Pd3TeSSe4 in P3m1, no. 156 by rev-vdW-DF2 => formation energy -0.30 eV atom⁻¹
Al2Ru in I4/mmm, no. 139 by DFT-r2SCAN => a-axis lattice constant 3.122 Å, unit cell dimension c 8.445 Å, density 6.255 g/cm3, nearest-neighbor distance averaged over all atoms 2.584 Å [expt.: Al2Ru (Fddd): density 6.206 g/cm³ (X-ray)]
Sr2HfSe4 in I4/mmm by DFT-PBEsol => average volume per atom 28.6 Å³/atom
stannite SnCdCu2Te4, [110] axis strained uniaxially by +1% by DFT-PBEsol => total energy per atom referenced to zero strain 0.468 meV per atom, axial stress under uniaxial loading (tensile positive) 0.554 GPa
C6H22Cl4N2Sn in P-1 by PET-MAD-S 1.6+D3(BJ) (machine-learned potential) => average volume per atom 10.3 Å³/atom [expt.: volume 10.92 Å³/atom (297 K, diffraction)]
Al2In4N3As3 in Amm2 by r²SCAN+D3(BJ) => density 5.561 g/cm3, nearest-neighbor distance averaged over all atoms 2.212 Å, a-axis lattice constant 5.293 Å, b lattice parameter 3.720 Å, unit cell dimension c 23.66 Å
Rh5HfY4 in P4/mmm, no. 123, [001] axis strained uniaxially by +1% by DFT-PBEsol => average volume per atom 18.9 Å³/atom
GaPt6W in P4/mmm, no. 123 by DFT-PBEsol => average volume per atom 15.0 Å³/atom
ZnMn2TiO6 in R3, -1.5% biaxial strain in the (0001) plane by DFT-r2SCAN => average volume per atom 10.0 Å³/atom
PtRh2In6 in P-3m1, no. 164 by SevenNet-0 (machine-learned potential) => average volume per atom 22.2 Å³/atom
AlGaBP3 in Cm, no. 8 by DFT-HSE06 => incompressibility 108 GPa
HfAg2MgSe4 in I-4, no. 82 by BEEF-vdW => incompressibility 41 GPa
IrMnMoGe in F-43m, no. 216, [001] axis strained uniaxially by +1% by DFT-r2SCAN (remark: doubtful) => net spin moment 0.52 μB/atom
PbGe3Se2Te2 in Fmm2, no. 42 by DFT-r2SCAN => average volume per atom 28.6 Å³/atom
Zn2Gd in Fd-3m by PET-OMat-S (machine-learned potential) => average volume per atom 19.6 Å³/atom
Co4HfSc3 in Pmmm, no. 47, (001) in-plane biaxial strain of +1.5%, no out-of-plane cell relaxation by DFT-PBEsol => net spin moment 0.17 μB/atom
NiPtCo5Fe7 in P4mm, no. 99 by revTPSS => electronic DOS in a window of about ±0.4 eV centered on the Fermi energy 0.836 states/eV per atom, spin polarization P close to the Fermi level -65.44 %, maximum site-projected spin moment 2.919 μB
Sn6Ru5Co in C2/m, no. 12, -2.4% isotropic strain within the (001) plane by DFT-PBEsol => average volume per atom 18.6 Å³/atom
SnGaRu4Sc2 in P4/mmm, no. 123 by PET-MAD-S 1.6 (machine-learned potential) => incompressibility 163 GPa
CuGeF6 in P-31c by DFT-r2SCAN => formation energy -2.29 eV atom⁻¹
Ni4Co5Ir in P3m1, no. 156, at p = 5 GPa by DFT-PBEsol => net spin moment 1.09 μB/atom
white tin (Sn) by GFN1-xTB (tight binding) => average volume per atom 22.3 Å³/atom [expt.: volume 27.06 Å³/atom (298 K, diffraction)]
cubic PbCsBr3 by DFT-r2SCAN => E − E(Pnma) 18.65 meV per atom
Ag7Pd2 in I4/mmm by DFT-PBEsol (remark: doubtful) => electronic DOS in a window of about ±0.2 eV centered on the Fermi energy 0.327 states/eV per atom